- CoNiVSi3 [I212121]: HSE CBM effective mass 0.84 m₀
- chalcopyrite BeGeN₂: DD-RSH-CAM+SOC computed band gap E_g 5.22 eV; vs measured: BeGeN2 (Pmc21): band gap = 4.9 eV (powder, diffuse reflectance)
- BaZnOTe [P6₃mc]: GGA-PBEsol frequency of the lowest Γ-point optical mode (negative values denote imaginary frequencies) 38.50 cm-1, ⟨ε_∞⟩ 6.252, long-wavelength refractive index n_∞ averaged over polarisation directions 2.500, birefringence Δn (n_e − n_o) -0.368
- Al₃GaN₂AsP [Cm]: N12 formation energy -0.42 eV/atom